DFT results

r²SCAN+rVV10 predicts that Ba3PtS5 in P6_3/mcm has a V/N of 25.5 Å3/atom.

DD-RSH-CAM with spin-orbit coupling gives InCl in R3 a theoretical smallest vertical gap relative to the band gap Eg, both from DD-RSH-CAM of 0.05 eV.

DFT (r2SCAN) predicts that CsKKr4Te in P-6m2 has a net magnetic moment μ of 0.00 Bohr magnetons per atom.

DFT (r2SCAN) predicts that SrAuN in C2/m has a net magnetic moment μ of 0.00 Bohr magnetons per atom.

r²SCAN+U+V (U and V by linear response) predicts that TlCoCl3 in Pm-3m (element: Co) has a maximum local magnetic moment (r2SCAN+U+V) of 2.73 μ_B.

DFT (r2SCAN) gives BaOs2O6 in Fm-3m a maximum magnetic moment on an individual atom of 0.95 μ_B and a saturation magnetization of 0.00 T.

r²SCAN+rVV10 predicts that Zr2OSe3 in P2_1/m has a formation energy from the elements of -2.02 eV/atom.

DFT (r2SCAN) predicts that thiospinel CuTi2S4 in Fd-3m has a net magnetic moment μ of 0.11 Bohr magnetons per atom.

DFT (r2SCAN) gives KPt6PbB2 in P6/mmm a V/N of 15.7 Å3/atom.

r²SCAN+U gives Mn16O31 in Amm2 a D_calc of 5.09 g cm⁻³ and an energy above the convex hull of competing phases of 42 meV per atom.

r²SCAN+U gives Cr2F9 in P1 (remark: the magnetic order is undecided) a maximum magnetic moment on an individual atom of 1.24 μ_B, a saturation magnetization of 0.26 T, a Fermi-level spin polarization magnitude of 100 % and an E(lowest non-FM order) − E(FM) of 3 meV per magnetic atom.

r²SCAN+U predicts that UO in R-3m has a maximum magnetic moment on an individual atom of 2.33 μ_B, a saturation magnetization of 0.00 T, a Fermi-level spin polarization magnitude of 0.0 % and an E(lowest non-FM order) − E(FM) of -84 meV per magnetic atom.

DFT-PBE gives Mn2Fe3Co4B2 in Cmmm a maximum magnetic moment on an individual atom of 2.82 μ_B, a saturation magnetization of 1.91 T, a Fermi-level spin polarization magnitude of 22 % and an E(lowest non-FM order) − E(FM) of 70 meV per magnetic atom.

r²SCAN+rVV10 with independent particles and HSE06's gap predicts that Bi2CuO2I3 in P4/nmm (gap: HSE06, wavelength: 589, thickness: 500) has an IPA optical dielectric constant of 6.50.

r²SCAN+rVV10 predicts that H2Br3 in P-1 has a V/N of 24.0 Å3/atom.

DFT (r2SCAN) predicts that Cs3RbAl4Cl16 in Pm has a V/N of 32.2 Å3/atom.

As measured, Mg3Bi2 (P-3m1) has a density of 5.945 g/cm³ (298 K). HSE06+D3 predicts that Mg3Bi2 in P-3m1 has a theoretical lowest direct bandgap of 0.63 eV and a D_calc of 6.27 g cm⁻³.

DFT (r2SCAN) predicts that LuCo4B4 in P4_2/nmc (spin polarisation off) has a V/N of 9.3 Å3/atom.

Measurements on GdCuS2 (P21/c) find a volume of 18.79 Å³/atom (diffraction). DFT-PBE predicts that GdCuS2 in P2_1/c has a V/N of 19.2 Å3/atom.

hybrid DFT (HSE06) predicts that Li2AlRhO4 in C2/m has a theoretical band gap of 3.68 eV.

DFT (r2SCAN) gives Li2In in Cmcm a V/N of 18.6 Å3/atom.

DFT-PBE predicts that NaMn2F6 in P-31c has a D_calc of 3.58 g cm⁻³, an energy above the convex hull of competing phases of 29 meV per atom, an atomisation energy per atom of 4.25 eV/atom and an electronic density of states at the Fermi level N(EF) of 0.20 per eV per atom.

r²SCAN+U gives MoTcF6 in P4/mmm a D_calc of 3.79 g cm⁻³.

DFT-PBE predicts that TlAlTe2 in I4/mcm has a net magnetic moment μ of 0.00 Bohr magnetons per atom.

In the lab, UCo4B4 (CeCo4B4 type, P42/nmc) shows a density of 9.39 g/cm³ (X-ray diffraction). DFT (r2SCAN) gives UCo4B4 in P4_2/nmc (spin polarisation off) a D_calc of 10.04 g cm⁻³, an atomisation energy per atom of 5.76 eV/atom and an electronic density of states at the Fermi level N(EF) of 0.807 per eV per atom.

DFT (r2SCAN) gives LiCuP2O6 in C2/c a V/N of 11.0 Å3/atom.

r²SCAN+rVV10 predicts that CsReF6 in P-1 has a formation energy from the elements of -2.68 eV/atom.

DFT (r2SCAN) predicts that Sr2Zn2As3 in C2/m has a D_calc of 5.25 g cm⁻³, an energy above the convex hull of competing phases of -2 meV per atom and an atomisation energy per atom of 3.12 eV/atom.

DFT (r2SCAN) predicts that CrB-type SrGe in Cmcm has a D_calc of 4.62 g cm⁻³, an atomisation energy per atom of 3.56 eV/atom and an electronic density of states at the Fermi level N(EF) of 0.26 per eV per atom.

Experiment gives NbFeB (P-62m) a volume of 11.22 Å³/atom (diffraction). DFT-PBE gives NbFeB in P-62m a V/N of 11.1 Å3/atom.

DFT (r2SCAN) predicts that BiHgF5 in P3m1 has a V/N of 14.5 Å3/atom.

DFT (r2SCAN) predicts that cubic RbMgF3 has an ε_elec from r2SCAN of 2.16.